Computed values

Task: estimate the PBE0@PBE result for ordered WS0.5Se0.5Te [P3m1].
Answer: calculated maximum gap around the Fermi energy 1.588 eV and calculated E_gap (HOMO-LUMO) 1.588 eV

Q: What does HSE03 give for Pb-site Bi in α-F2Pb [Pnma] (1-in-8 replacement)?
A: The calculated maximum gap around the Fermi energy is 5.309 eV and the calculated E_gap (HOMO-LUMO) is 0.000 eV.
In experiments on undoped F2Pb (Fm-3m), the band gap is 5.84 eV (298 K, reflectance).